Computed values

Q: What does PET-OMAD-S (machine-learned potential) give for Sc2RuP (Amm2) (remark: doubtful: it relaxed to a cell whose proportions differ from the given one's by over 8%)?
A: The lowest optical phonon frequency at Γ (imaginary shown as negative) is 134.4 1/cm.

Task: estimate the LDA result for BiZnTa (I4/mmm) (remark: without LO-TO splitting).
Answer: maximum zone-center phonon frequency (no LO-TO splitting) 197 1/cm

Task: estimate the BLYP result for HgKLiTe (F4̄3m).
Answer: theoretical band gap Eg 1.37 eV

Task: estimate the evGW0@PBEsol result for bixbyite indium(III) oxide.
Answer: theoretical Eg (direct) 1.861 eV
Experiment gives it a band gap of 2.8 eV (cubic).

Q: What does GGA-PBEsol give for Co₂NbB₂ (I4/mmm)?
A: The lowest optical phonon frequency at Γ (imaginary shown as negative) is 182.2 1/cm, the phonon-limited basal-plane resistivity at 300 K is 18.52 μΩ-cm, the e-ph resistivity at 300 K (I ∥ c) is 7.919 μΩ-cm, the electron-phonon interaction constant lambda is 0.337 and the average distance an electron travels between collisions at 300 K is 6.117 nm.

Task: estimate the r²SCAN result for wurtzite-derived Mg₂PN₃ (+0.5% uniaxial strain along [001]).
Answer: lattice constant a 9.713 Å, unit cell dimension b 5.644 Å, c-axis lattice parameter 4.731 Å, calculated density 3.114 g cm⁻³, average nearest-neighbor distance 1.780 Å and d_min(P–first shell) 1.617 Å
As measured, Mg2PN3 (Cmc21) has a = 9.705 Å (powder X-ray diffraction, on the paper's own axes).

Task: estimate the AFQMC result for AsOF (P2₁).
Answer: crystal binding energy relative to isolated atoms 3.888 eV/atom

Task: estimate the GGA-PBEsol result for AlAsSnSe (P3m1).
Answer: conduction-band effective mass 0.13 m₀

Q: What does LDA give for wurtzite cadmium sulphide (-2.25% uniaxial strain along [1-100])?
A: The average volume per atom is 23.9 Å^3/atom.
When unstrained CdS (P63mc) is measured, the volume is 25.12 Å³/atom (diffraction).

Q: What does MACE-MPA-0 (machine-learned potential) give for Al₂RhRu₂Ti (Cmmm)?
A: The ΔEf is -0.85 eV/atom.

Task: estimate the GGA-PBEsol result for MgTe (magnesium telluride) (P4₂/mnm) (at 1.5 GPa).
Answer: static k value 7.6
Measurements on MgTe (β, wurtzite, P63mc) at ambient pressure find a static permittivity of 6.1.

Task: estimate the PET-OMat-S (machine-learned potential) result for AgNiCo (I4mm).
Answer: ΔEf 0.23 eV/atom

Q: What does HSE give for HgMgO₂ (C2/c)?
A: The mean bond length at the Mg site for 6-fold coordination is 2.145 Å.

Q: What does PET-OMat-S+D3(BJ) (machine-learned potential) give for CdZnTe₂ (P4̄m2)?
A: The mixing energy relative to CdTe and ZnTe in the F4̄3m structure is 8.804 meV atom⁻¹.

Q: What does r²SCAN give for Mo₂BaK₂O₈ (R3̄m)?
A: The lattice constant a is 6.000 Å, the c-axis lattice parameter is 21.41 Å, the calculated density is 3.996 g cm⁻³, the average nearest-neighbor distance is 1.984 Å, the d_min(K–first shell) is 2.685 Å and the maximum first-shell K–neighbour separation r_max is 3.119 Å.

Task: estimate the r²SCAN result for chalcopyrite cadmium germanium arsenide (I4̄2d) (remark: without LO-TO splitting).
Answer: maximum zone-center phonon frequency (no LO-TO splitting) 262 1/cm
In the lab, CdGeAs2 (I-42d) shows a highest zone-centre phonon of 273.7 cm⁻¹ (room-temperature micro-Raman).

Q: What does r2SCAN+D3(BJ)-ATM give for CdMg₂CaO₄ (Cmmm) (-1.5% biaxial strain in the (001) plane)?
A: The average volume per atom is 11.3 Å^3/atom.

Task: estimate the GGA-PBEsol result for BaSr3Au4Sn2 (C2).
Answer: bulk modulus 53 GPa

Q: What does PET-OMat-S (machine-learned potential) give for EuB₂ (I4/mmm) (remark: not the ground state)?
A: The average volume per atom is 18.0 Å^3/atom.

Q: What does PET-MAD-S 1.6 (machine-learned potential) give for Be₂Cd₂SSe₃ (Amm2)?
A: The polycrystalline shear modulus in the Voigt-Reuss-Hill approximation is 29.36 GPa, the Young's modulus E in the Hill approximation is 76.38 GPa, the Poisson's ratio (Voigt–Reuss–Hill average) is 0.301, the longitudinal wave velocity of the polycrystalline aggregate is 4.577 km s⁻¹, the polycrystalline transverse sound velocity is 2.443 km s⁻¹ and the θD^el is 291.8 K.

Q: What does GGA-PBEsol give for Mg₂BaAs₂O₈ (R3̄)?
A: The lowest optical phonon frequency at Γ (imaginary shown as negative) is 72.07 1/cm, the average high-frequency dielectric constant is 3.245, the average lattice thermal conductivity at 300 K is 2.472 W/(m·K), the lattice thermal conductivity κ⊥ (normal to c) at 300 K is 3.088 W/(m·K), the lattice thermal conductivity κL along c at 300 K is 1.240 W/(m·K) and the mean phonon thermal conductivity κph at 300 K, excluding phonon-isotope scattering is 2.488 W/(m·K).

Task: estimate the PET-MAD-S 1.6 (machine-learned potential) result for Ag₂CaS₂ (P3̄m1).
Answer: average volume per atom 20.9 Å^3/atom

Task: estimate the BEEF-vdW result for Pd₂La₂GeAs (P6̄m2) (at 2 GPa).
Answer: D(E) averaged from about 0.2 eV below to about 0.2 eV above EF 0.624 states/eV per atom

Task: estimate the LDA result for Rh₅Mo (P6̄2m).
Answer: ΔEf -0.18 eV/atom